Computed values

LuAg2GaO4 in P1 / MACE-MPA-0 (machine-learned potential) / bulk modulus 122 GPa
CdZnTe2 in I-42d / r2SCAN / bulk modulus 45 GPa
defect chalcopyrite CdIn2Se4 in I-4, +3.6% biaxial strain in the (100) plane / GLLB-SC / calculated minimum direct band gap 1.752 eV; vs expt.: unstrained CdIn2Se4 (β, I-4): smallest direct gap 1.49 eV (absorption edge)
In3GaP4 (indium gallium phosphide) in P-43m, cubic / LDA / calculated minimum direct band gap 0.418 eV; vs expt.: In0.75Ga0.25P (P63mc): band gap 1.6 eV (nanostructure, 10 K, photoluminescence assigned to band-to-band emission)
Cd3ZnS4 (cadmium zinc sulfide) in Cm, monoclinic, -1.2% [100] uniaxial strain / r2SCAN / mean atomic volume 23.8 A^3/atom
wurtzite ZnSe / rSCAN / calculated energy band gap 1.89 eV; vs expt.: band gap 2.8 eV (wurtzite, 300 K, direct)
rutile HfO2 / PBEsol (remark: doubtful: it includes the strain energy of another functional's geometry) / formation enthalpy -3.64 eV atom⁻¹; vs expt.: HfO2 (phase not stated): formation enthalpy -1113 kJ/mol (298 K)
Rb4ZrSe4 in P-43m, +2% biaxial strain in the (110) plane / PBEsol / strain energy 2.222 meV atom⁻¹ / ⟨σ∥⟩ (tension positive) 0.488 GPa